Computed values

Y11Al20WO48 (space group F222) was studied in HSE06, where its calculated VBM–CBM gap equals 2.21 eV.
Rh2Ga (space group Pnma) was studied in HSE06, where its calculated VBM–CBM gap equals 0.00 eV.
Within HSE06, La10Se19 (space group P42/n) is found to have a calculated VBM–CBM gap of 1.05 eV.
ZrVO4 (space group P2/c) was studied in r2SCAN, where its calculated VBM–CBM gap equals 0.82 eV.
strontium bismuth titanate (space group Cmc21) was studied in r2SCAN, where its calculated VBM–CBM gap equals 2.99 eV.
HfMnIr2 (space group P4/mmm) was studied in r2SCAN, where its calculated VBM–CBM gap equals 0.00 eV.
In experiments on GeSe2 (P21/c), the band gap is 2.74 eV (at an unstated temperature). Within HSE06, GeSe2 (space group P42/nmc) is found to have a calculated VBM–CBM gap of 1.08 eV.
Ag3SbO4 (space group P4122) (no spin) was studied in HSE06, where its calculated VBM–CBM gap equals 1.20 eV.
Within HSE06, Y3GeO7 (space group C2221) is found to have a calculated VBM–CBM gap of 1.64 eV.
When ZnCN2 (I-42d) is measured, the band gap is 4.32 eV (indirect gap). Within an optimally tuned hybrid with spin-orbit coupling, zinc cyanamide (space group I-42d) is found to have a calculated VBM–CBM gap of 6.01 eV.
Within r2SCAN, CaAlSiH (space group P3m1) is found to have a calculated VBM–CBM gap of 0.64 eV.
Within HSE06, SrMn4O8 (space group C2/m) is found to have a calculated VBM–CBM gap of 2.60 eV.
BiGaO3 (space group Pcca) was studied in HSE06, where its calculated VBM–CBM gap equals 3.11 eV.
Within r2SCAN, HoHg3 (space group P63/mmc) (remark: 4f levels left out) is found to have a calculated VBM–CBM gap of 0.00 eV.
Within r2SCAN, La4Ni3Zn (space group Pmm2) is found to have a calculated VBM–CBM gap of 0.00 eV.
K6CdO4 (space group P63mc) was studied in DD-RSH-CAM with spin-orbit coupling, where its calculated VBM–CBM gap equals 4.80 eV.
Within DD-r2SCANH with spin-orbit coupling, cesium trivanadate (space group P21/m) is found to have a calculated VBM–CBM gap of 4.37 eV.
In the lab, GaTaO4 (P2/c) shows a band gap of 4.61 eV (powder, diffuse reflectance). Within HSE06, gallium tantalate (space group Pnc2) is found to have a calculated VBM–CBM gap of 5.11 eV.
ZrTeSe (space group P3m1) was studied in r2SCAN+rVV10 (remark: without spin-orbit coupling), where its calculated VBM–CBM gap equals 0.00 eV.
Within r2SCAN, RePt2 (space group Immm) is found to have a calculated VBM–CBM gap of 0.00 eV.
Within HSE06, NiPt15Se16 (space group Fmmm) is found to have a calculated VBM–CBM gap of 0.89 eV.
Y6Bi17PtO36 (space group P1) was studied in HSE06, where its calculated VBM–CBM gap equals 1.73 eV.
When La4Ti3O12 (R-3) is measured, the band gap is 3.9 eV (powder, diffuse reflectance). La4Ti3O12 (space group R-3) was studied in HSE06, where its calculated VBM–CBM gap equals 4.65 eV.
Ba4In6O13 (space group Iba2) was studied in HSE06, where its calculated VBM–CBM gap equals 1.65 eV.
YAgTe2 (space group R-3m) was studied in HSE06, where its calculated VBM–CBM gap equals 1.52 eV.
Measurements on V2O5 (Pmmn) find a band gap of 2.23 eV. vanadium(V) oxide (space group Pnma) was studied in r2SCAN+D4, where its calculated VBM–CBM gap equals 2.36 eV.
Al2GeTe (space group I-42d) was studied in DD-r2SCANH with spin-orbit coupling, where its calculated VBM–CBM gap equals 1.62 eV.
Mg3Si4O10F2 (space group P-1) was studied in HSE06, where its calculated VBM–CBM gap equals 7.33 eV.
Within r2SCAN, Mn2Ni (space group Pnma) is found to have a calculated VBM–CBM gap of 0.00 eV.
Within HSE06, pyrochlore samarium stannate (remark: 4f levels left out) is found to have a calculated VBM–CBM gap of 4.58 eV.
LaHf2N3 (space group P-3m1) was studied in r2SCAN, where its calculated VBM–CBM gap equals 0.00 eV.
YPdAu (space group Cmcm) was studied in r2SCAN, where its calculated VBM–CBM gap equals 0.00 eV.